Calculated properties

Fe6GaTl (P4/mmm) by GGA-PBEsol -> net spin moment 1.7 μ_B/atom
L11 PtCu, (10-10) plane strained biaxially by -1.6% by r2SCAN meta-GGA -> volume 13 Å³ per atom
RhAl3 (P63/mmc) by SCAN (remark: doubtful: it includes the strain energy of another functional's geometry) -> E_form -0.8 eV atom⁻¹
beryllium nitride (P63/mmc), (0001) plane strained biaxially by -1.5% by PET-OMAD-S (machine-learned potential) -> volume 7 Å³ per atom; vs experiment: unstrained Be3N2 (Ia-3): volume 6.75 Å³/atom (diffraction)
yttrium orthoferrite (P4mm) by r2SCAN meta-GGA (remark: not the ground state) -> mass density 4.972 g cm⁻³, average distance from each atom to its closest neighbor 1.975 Å, unit-cell edge length a 3.658 Å, c lattice constant 4.812 Å, minimum pair distance r_min around Fe sites 1.849 Å; vs experiment: YFeO3 (perovskite, Pnma): density 5.667 g/cm³ (from unit-cell volume)
Pt2Cu3Au3 (P2/m), 67% unlike-species pairs, P2/m ordering by GGA-PBEsol -> volume 15 Å³ per atom
Cs2PbO2 (P-1) by HSE06 hybrid DFT -> theoretical smallest valence-to-conduction band gap at the same k-point 2.700 eV
Ti2Mo2SSe7 (P3m1) by r2SCAN+D3(BJ) -> E_form -1.0 eV atom⁻¹
Cu2Ag6In (Immm) by r2SCAN meta-GGA -> unit-cell edge length a 4.045 Å, lattice parameter b 8.556 Å, c lattice constant 8.591 Å, mass density 9.930 g cm⁻³, average distance from each atom to its closest neighbor 2.769 Å
Sr2BiAsO2Te3 (Cm), in the unit cell of Sr2BiSbO2Te3 by GGA-PBEsol -> theoretical smallest valence-to-conduction band gap at the same k-point 1.087 eV
B2 TiRu (Pm-3m) by WC -> density of states within about 0.2 eV of the Fermi energy 0.264 states/eV per atom, ⟨vF⟩ 6.883 10⁵ m/s
RuNiCu (Imm2), at p = 5 GPa by r2SCAN meta-GGA -> unit-cell edge length a 2.514 Å, lattice parameter b 3.607 Å, c lattice constant 7.748 Å, mass density 10.55 g cm⁻³, average distance from each atom to its closest neighbor 2.514 Å, shortest center-to-vertex distance in the Ni coordination polyhedron 2.514 Å
Mg3HgS3Se (Amm2) by HSE12s -> theoretical smallest valence-to-conduction band gap at the same k-point 2.613 eV, directional harmonic mean hole mass ⟨1/mh*⟩⁻¹ 0.548 m_e
In3Ag2Co2Sb3 (P3m1), -3.6% uniaxial strain along [1-100] by r2SCAN meta-GGA -> unit-cell edge length a 4.099 Å, c lattice constant 14.20 Å, mass density 8.196 g cm⁻³, average distance from each atom to its closest neighbor 2.652 Å, shortest center-to-vertex distance in the In coordination polyhedron 2.603 Å, maximum first-shell In–neighbour separation r_max 3.188 Å
BaCa2CdSi2O8 (P-3m1) by DD-PBE0 -> theoretical band gap 6.8 eV
TaPt (Pm-3m) by WC -> theoretical band gap 0.0 eV; vs experiment: TaPt (phase not stated): band gap 0 eV (a metal, no gap)